Formula, Space group, Case, Method, Remark, Result, experimental value
Ti-Ta-Au compound Ti₂TaAu, Ama2, -, DFT (PBEsol), -, volume per atom 16 Å³ per atom, -
barium copper gallium germanide (BaCuGaGe₂), I4̄m2, using the BaAgGaGe₂ cell parameters, DFT (r2SCAN), -, density of states N(E) averaged over approximately EF ± 0.2 eV 0.291 states/eV per atom; free-carrier plasma energy averaged over all directions 3.000 eV; basal-plane Drude plasma energy ħω_p 3.170 eV; c-axis Drude plasma frequency 2.627 eV; direction-averaged ρλ 35.04 10⁻¹⁶ Ω m²; basal-plane resistivity scaling figure of merit (ρ0λ) 32.44 10⁻¹⁶ Ω m², -
Ru-Co-Al compound Ru₂CoAl₃, P4/mmm, -, DFT (PBEsol), -, "mass density 7.511 g/cc; average distance from each atom to its closest neighbor 2.528 angstrom; unit cell dimension a 2.933 angstrom; length of lattice vector c 8.790 angstrom; ⟨dNN⟩ (Co site, 8-fold coordination) 2.502 angstrom", -
MoGeC2, P3m1, -, MS1, -, density of states N(E) averaged over approximately EF ± 0.2 eV 0.422 states/eV per atom, -
Zr-Ga compound ZrGa₂, Cmcm, -, DFT-LDA, -, volume per atom 17 Å³ per atom, ZrGa2 (Cmmm): volume = 17.69 Å³/atom (diffraction)
Ti-Ru-In compound Ti₃Ru₂In₃, P6̄2m, -, PET-MAD-S 1.6 (machine-learned potential), -, formation enthalpy -0.4 eV/atom, -
strontium iron cobalt silicide (SrFeCoSi₂), I4̄m2, biaxially strained by +0.75% in the (001) plane, DFT (r2SCAN), -, density of states N(E) averaged over approximately EF ± 0.2 eV 0.552 states/eV per atom; elastic strain energy 1.391 meV atom⁻¹; average in-plane stress (tensile positive) 1.803 GPa, -
RbI2, C2/m, -, DFT (r2SCAN), -, volume per atom 51 Å³ per atom, -
cobalt zirconium tantalum silicide (Co₄ZrTaSi₄), Cmmm, -, DFT (PBEsol), -, volume per atom 13 Å³ per atom, -
FeNi5Te6, R-3, -, SevenNet-0 (machine-learned potential), -, formation enthalpy -0.2 eV/atom, -
Nb-Ta-Zn compound Nb₆TaZn, I4/mmm, -, DFT (PBEsol), -, density of states N(E) averaged over approximately EF ± 0.2 eV 1.203 states/eV per atom; arithmetic mean of the Voigt and Reuss shear moduli 37.92 GPa; Hill-averaged Young's modulus 106.1 GPa; C11 249.9 GPa; C12 138.3 GPa; C13 141.8 GPa, -
B₂S₂Te₉, C2, -, DFT-LDA, doubtful: it includes the strain energy of another functional's geometry, formation enthalpy 0.2 eV/atom, -